| crystal | space group | method | atomic volume [A^3/atom] | lab value |
|---|---|---|---|---|
| L21 Ru2VGe | - | PBE | 13.7 | - |
| Ce15B8N25 | R-3c | r2SCAN+D3 | 12.6 | volume = 13.38 Å³/atom (diffraction) |